| Crystal | Symmetry | System | Functional | Remark | Result | observed |
|---|---|---|---|---|---|---|
| gamma′-Co3Ti | - | Ga_{Co} center, substituted fraction x = 1/24 | SevenNet-0 (machine-learned potential) | - | substitutional energy -0.56 eV | - |
| BiIn2IrO8 | #65 | O_{i}^{×} center, cell size N_atoms = 24 | r²SCAN+D3(BJ) | not the ground state | net spin magnetic moment per cell 4 Bohr magnetons; largest local magnetic moment (spin contribution) 0.930 Bohr magnetons | - |
| Mg5In2Sn2 | C2/m | - | r2SCAN | - | density of states N(E) averaged over approximately EF ± 0.2 eV 0.365 states/eV per atom | - |
| La5Pb3S | #193 | V_{Pb}^{×} center, cell size N_atoms = 36 | HSE06 | - | density of states N(E) averaged over approximately EF ± 0.4 eV 0.634 states/eV per atom | - |
| NaAuGe | Imm2 | neutral Ge vacancy, 24-atom cell, from the pure elements | HSE06 | doubtful: it includes the strain energy of another functional's geometry | ΔEf 1.24 eV | - |
| H2S2Sr | #164 | - | r²SCAN+D4 | - | directional harmonic mean hole mass ⟨1/mh*⟩⁻¹ 0.911 m₀ | - |
| Ba5CaMg4 | P4/mmm | (101) surface, 12.6 Å film | r2SCAN | - | calculated Eg 0.00 eV | - |
| AlCo3(11-20) slab | #187 | 6.4 Å slab | WC | - | magnetic moment 1.09 μB per atom | - |
| SiO2 | Im-3m | Ag substituting for Si, 1 in 8 | PBEsol | - | net spin magnetic moment per cell 1 Bohr magnetons; largest local magnetic moment (spin contribution) 0.330 Bohr magnetons | - |
| Ti3Al | P63/mmc | As substituting for Ti, 1 in 18 | r2SCAN | - | calculated E_LUMO − E_HOMO 0.000 eV | - |
| rhombohedral double perovskite Ba2BiO6Ta | - | Mo_{Bi} center, substituted fraction x = 1/4 | BLYP | - | calculated widest DOS gap near the Fermi level EF 1.051 eV; calculated E_LUMO − E_HOMO 1.051 eV | Ba2BiO6Ta (R-3): band gap = 3.2 eV (film, 40 nm, optical absorption) |
| ordered Sc0.4In0.6N(11-20) slab | #160 | 5.2 Å slab | r²SCAN+D3(BJ)-ATM+SOC | - | E_vac − E_CBM 3.60 eV | - |
| TlAuI6 | C2/m | (100) surface, 21.6 Å film | PBEsol | - | calculated Eg 0.39 eV | - |
| AsGa2InN2 | #156 | As_{In}^{×} center (site 1 of 2), cell size N_atoms = 48 | rMS-RPBEl | - | largest local magnetic moment (spin contribution) 0.000 Bohr magnetons | - |
| Ba3O4Pt | #139 | Fe_{Pt} center, substituted fraction x = 1/4 | r2SCAN | - | net spin magnetic moment per cell 2 Bohr magnetons; largest local magnetic moment (spin contribution) 2.120 Bohr magnetons | - |
| Au2Ni3Sn2(10-11) slab | #166 | 11.0 Å slab | HSE12s | doubtful: it includes the strain energy of another functional's geometry | surface energy γ 1.37 J m-2 | - |
| Sc3Au2Ga4 | C2/m | (001) surface, 21.9 Å film | HSE12s | - | calculated Eg 0.00 eV | - |
| MnTa2W | #51 | - | HISS+SOC | - | calculated Eg 0.00 eV | - |
| Ir3MgZr2(101) slab | #123 | 12.4 Å slab | r2SCAN | - | electron work function 3.57 eV | - |
| CuO8Pd4 | #160 | - | LDA | - | magnetic moment 0.00 μB per atom | - |
| B2 RuAl | Pm-3m | Gd substituting for Ru, 25% Gd | optB88-vdW+U | - | density of states N(E) averaged over approximately EF ± 0.4 eV 0.519 states/eV per atom; degree of spin polarisation around EF 2.49 %; net spin magnetic moment per cell 7.425 Bohr magnetons; largest local magnetic moment (spin contribution) 6.961 Bohr magnetons | - |
| ZrTi2Fe3 | P4/mmm | neutral Fe vacancy (next to 6 Fe, 4 Ti and 4 Zr), 54-atom cell | PBEsol | doubtful | density of states N(E) averaged over approximately EF ± 0.4 eV 0.546 states/eV per atom | - |
| Cu2GeHgSe2Te2(110) slab | #42 | 14.9 Å slab | HSE06 | doubtful | E_vac − E_CBM 4.57 eV | - |
| AuCuHfIn(110) slab | #216 | 6.9 Å slab | HSE06 | doubtful: it includes the strain energy of another functional's geometry | surface energy γ 1.35 J m-2 | - |
| SSiU | #129 | - | PBEsol+D4 | - | density of states N(E) averaged over approximately EF ± 0.4 eV 1.592 states/eV per atom; degree of spin polarisation around EF 51.47 %; largest local magnetic moment (spin contribution) 1.365 Bohr magnetons | - |
| KNb3O9Rb2 | #156 | - | LDA | - | electron band mass 1.16 m₀ | - |
| La3NiPt2Sn2Zn(010) slab | #38 | 19.4 Å slab | HSE06 | - | electron work function 2.58 eV | - |
| AgGaHg2Te4 | #121 | Tl_{Hg} center, substituted fraction x = 1/8 | r2SCAN | - | substitutional energy 0.45 eV | - |
| Pd2Sc3Zn | #123 | - | r²SCAN-L | - | density of states N(E) averaged over approximately EF ± 0.2 eV 0.656 states/eV per atom | - |
| Ir4Nb3Zn(110) slab | #123 | 6.1 Å slab | HSE06 | - | electron work function 4.65 eV | - |
| BiS4Sr3(100) slab | #139 | 9.0 Å slab | PBEsol | - | surface energy γ 0.37 J m-2 | - |
| Gd3InO6 | Cmc21 | neutral In-on-Gd antisite (site 1 of 2), 40-atom cell, from the pure elements | PET-OMat-S (machine-learned potential) | - | ΔEf 5.65 eV | - |